## ReZrSe4, 2D sheet
MS2 results
workfunction: 5.5 eV

## LuF3 (P-3m1)
LDA results
remark: without LO-TO splitting
ω_max(Γ): 461 cm^-1
experimental value: LuF3 (Pnma): highest zone-centre phonon = 528 cm⁻¹ (295 K, polarized Raman)

## Ag3PbP7 (P21/m)
r2SCAN results
computed band gap: 0.8 eV

## Sm2O3 (samarium(III) oxide) (P-3m1, #164)
PET-OMat-S (machine-learned potential) results
average volume per atom: 15 A^3/atom
experimental value: Sm2O3 (C2/m): volume = 14.97 Å³/atom (diffraction)